DFT results

Q: What does DFT-PBEsol give for the aluminum indium gallium oxide AlInGa2O6 (Cm, no. 8)?
A: The volume is 11.0 Å³ per atom.

Q: What does SevenNet-l3i5 (machine-learned potential) give for MgZn2Cd2O5 (Cm)?
A: The volume is 14.0 Å³ per atom.

Task: estimate the DFT-PBEsol result for HfZr3Ge4Si4 (C222, no. 21).
Answer: volume 16.8 Å³ per atom

Q: What does LAK give for zinc-blende AlP?
A: The volume is 20.8 Å³ per atom.

Q: What does MS2 give for SnPbF4 (P4/mmm)?
A: The volume is 16.4 Å³ per atom.

Q: What does DFT-PBEsol give for the niobium vanadium carbide NbVC (P3m1, no. 156)?
A: The volume is 12.2 Å³ per atom.

Q: What does PET-MAD-S 1.6 (machine-learned potential) give for the hafnium zirconium nitride HfZr3N4 (Cmmm, no. 65)?
A: The volume is 12.0 Å³ per atom.

Q: What does DFT-PBEsol give for Al4PSb3 (Pmm2, no. 25)?
A: The volume is 26.7 Å³ per atom.

Q: What does PET-MAD-S 1.6 (machine-learned potential) give for ScInN2 (P2/m)?
A: The volume is 11.9 Å³ per atom.

Q: What does PET-MAD-S 1.6 (machine-learned potential) give for Ti (P6/mmm)?
A: The volume is 17.1 Å³ per atom.
Measurements on Ti (P63/mmc) find a volume of 17.66 Å³/atom (diffraction).

Q: What does PET-OMAD-S (machine-learned potential) give for antifluorite Na2Se (Fm-3m)?
A: The volume is 26.0 Å³ per atom.
In the lab, it shows a volume of 26.31 Å³/atom (diffraction).

Task: estimate the DFT-PBE result for Na4SbVAs4 (I222, no. 23).
Answer: volume 27.7 Å³ per atom

Q: What does PET-MAD-S 1.6 (machine-learned potential) give for NaBiSSe (R3m, no. 160)?
A: The volume is 25.5 Å³ per atom.

Q: What does DFT-PBEsol give for the hafnium tin sulfide HfSnS4 (Imma, no. 74)?
A: The volume is 22.8 Å³ per atom.

Q: What does DFT-PBEsol give for Cs2SiF6 (Fm-3m, no. 225)?
A: The volume is 19.2 Å³ per atom.
Experiment gives it a volume of 19.52 Å³/atom (diffraction).

Task: estimate the DFT-PBEsol result for IrCo6 (C2/m).
Answer: volume 11.0 Å³ per atom